Formula, Space group, System, Functional, Remark, Volume [Å³ per atom], expt.
La2YIn3Se6, C2/m, -, DFT (PBEsol), -, 29, -
ScTaS₄, P2/m, biaxially strained by +0.8% in the (100) plane, HSE06+D3, -, 22, -
RaO, F4̄3m, -, GAM, -, 30, -
Ru₃Co, Imm2, -, HSE03, -, 13, -
CuAl2PSe2, I-4m2, -, DFT (LDA), -, 21, -
L10 CoPt, -, biaxially strained by +1.5% in the (001) plane, MEAM (force field), -, 14, unstrained CoPt (P4/mmm): volume = 13.34 Å³/atom (diffraction)
Ga2TeS, P-3m1, -, rev-vdW-DF2, -, 26, -
NaGaSbH, P63mc, -, DFT (r2SCAN), -, 22, -
MnAl2, P4/mmm, -, DFT (r2SCAN), -, 16, -
LuSnO, P4/nmm, -, MACE-MPA-0 (machine-learned potential), -, 19, -
VAl₂, I4/mmm, -, DFT (PBEsol), not the ground state, 15, -
cubic CsPbCl3, Pm-3m, -, DFT (r2SCAN), -, 37, volume = 35.22 Å³/atom (diffraction)
TlF, Fm3̄m, -, DFT (PBEsol), -, 21, TlF (Pma2): volume = 20.52 Å³/atom (diffraction)
vacancy-ordered double perovskite Cs2PtCl6, Fm-3m, +1.6% uniaxial strain along [110], DFT (PBEsol), -, 30, unstrained Cs2PtCl6 (Fm-3m): volume = 29.35 Å³/atom (diffraction)
Cu2AsCl, P3m1, at 1.5 GPa, PBEsol+D3(BJ), -, 15, -
C₄Cl₃CoO₄Pb, R3, -, PET-OMAD-S+D3(BJ) (machine-learned potential), -, 20, -